{"formula": "zirconium trisulfide", "sg": "#11", "case": "Fe substituting for S (Fe_S) (site 1 of 3), 8.33% Fe-doped", "xc": "rVV10", "net spin moment of the cell [μB]": 2, "largest spin moment on one atom [μB]": 2.132}
{"formula": "intermetallic RuCoNi₂(112̄0) slab", "sg": "#166", "case": "5.1 Å thick film", "xc": "HSE06", "theoretical band gap [eV]": 0.00}
{"formula": "InSnSb", "sg": "R3m", "case": "Pt substituting for In (site 1 of 2), 1 in 8", "xc": "rev-vdW-DF2", "remark": "doubtful: it includes the strain energy of another functional's geometry", "substitution energy [eV]": 0.12}
{"formula": "WRhPt3Ni", "sg": "Cmcm", "xc": "HSE06", "density of states within about 0.4 eV of the Fermi level [states/eV per atom]": 0.728}
{"formula": "Pd7GaAs2", "sg": "I4/mmm", "xc": "MACE-MPA-0 (machine-learned potential)", "shear modulus (Hill average) [GPa]": 42.76, "Young's modulus (Hill average) [GPa]": 116.2, "elastic constant C11 [GPa]": 175.7, "elastic constant C12 [GPa]": 104.0, "elastic constant C13 [GPa]": 122.2, "elastic constant C33 [GPa]": 184.0}
{"formula": "Hf2TiTe6", "sg": "C2/m", "xc": "r2SCAN+D3(BJ)", "density of states within about 0.2 eV of the Fermi level [states/eV per atom]": 0.266}
{"formula": "AuInBi", "sg": "P63mc", "case": "(11-20) surface, 9.0 Å film", "xc": "rev-vdW-DF2", "remark": "doubtful", "work function [eV]": 4.09}
{"formula": "Ti3TaC", "sg": "C2/m", "xc": "r2SCAN+SOC", "density of states within about 0.4 eV of the Fermi level [states/eV per atom]": 0.880}
{"formula": "CrCoPt2", "sg": "P4/mmm", "case": "Cu substituting for Co, 1 in 8", "xc": "SevenNet-l3i5 (machine-learned potential)", "substitution energy [eV]": 0.13}
{"formula": "B3 aluminum arsenide", "xc": "LDA", "volume [Å³/atom]": 22.4, "measured": "volume = 22.67 Å³/atom (diffraction)"}
{"formula": "BeCd₂SeTe₂(100) slab", "sg": "#119", "case": "6.4 Å thick film", "xc": "r2SCAN", "ionization energy [eV]": 5.35}
{"formula": "Ba₂Sr₂Au₄AsP₃", "sg": "#5", "xc": "PBEsol", "remark": "doubtful: it relaxed to a cell whose proportions differ from the given one's by over 8%", "density of states within about 0.4 eV of the Fermi level [states/eV per atom]": 0.282, "energy of mixing from BaSrAu2P2 and BaSrAu2As2 in the I-4m2 structure [meV/atom]": 1.386}